{"compound": "tin monoxide", "space_group": "Pmn21", "method": "SCAN+rVV10", "mean atomic volume [Å^3/atom]": 18.7, "observed": "SnO (P4/nmm): volume 18.13 Å³/atom (296 K, diffraction)"}
{"compound": "YTaN2", "space_group": "R-3m", "method": "SOGGA11", "N(E) within ~0.4 eV of E_F [states/eV per atom]": 0.325}
{"compound": "(101) BaIn2Te4 surface", "space_group": "P4/nbm", "system": "slab thickness = 5.4 Å", "method": "r2SCAN", "calculated minimum direct band gap [eV]": 1.929}
{"compound": "(010) Mg2Zn2Se3Te surface", "space_group": "Cm", "system": "slab thickness = 8.3 Å", "method": "LDA", "E_vac − E_CBM [eV]": 3.98}
{"compound": "LuPt2Si2", "space_group": "P4/nmm", "system": "Hf incorporated on the Lu sublattice, on 1 of 8 sublattice sites", "method": "MACE-MPA-0 (machine-learned potential)", "substitution energy [eV]": 1.14}
{"compound": "MgMnIn4Se8", "space_group": "R3m", "system": "S incorporated on the Se sublattice (next to 3 In and 1 Mg), on 1 of 16 sublattice sites", "method": "r2SCAN", "remark": "not the ground state", "N(E) within ~0.4 eV of E_F [states/eV per atom]": 0.098, "spin polarisation in the vicinity of the Fermi level [%]": 93.10, "total spin moment per cell [Bohr magnetons]": 9.973, "max. atomic spin moment m_s [Bohr magnetons]": 4.501}
{"compound": "Rb3Ag3SbSe8", "space_group": "P1", "system": "middle pair", "method": "HSE12", "calculated largest energy gap near the Fermi level [eV]": 1.507, "calculated energy of the lowest unoccupied state relative to the highest occupied state [eV]": 1.507}
{"compound": "Pt4Zn2CdAl", "space_group": "Amm2", "method": "r2SCAN", "remark": "doubtful", "N(E) within ~0.4 eV of E_F [states/eV per atom]": 0.227}
{"compound": "Sn3GeSSe7", "space_group": "Cm", "system": "sheet, 2 layers", "method": "r2SCAN", "calculated energy band gap [eV]": 0.75}
{"compound": "WPd3Cu2", "space_group": "P4/mmm", "system": "Ti incorporated on the W sublattice, on 1 of 4 sublattice sites", "method": "PBEsol", "N(E) within ~0.4 eV of E_F [states/eV per atom]": 0.663}
{"compound": "Ir3Ni", "space_group": "P-6m2", "system": "(11-20) surface, 8.1 Å film", "method": "BLYP", "N(E) within ~0.2 eV of E_F [states/eV per atom]": 1.367}
{"compound": "VRu3Si2", "space_group": "P4/mmm", "method": "r2SCAN", "lattice constant a [Å]": 2.920, "unit-cell parameter c [Å]": 8.947}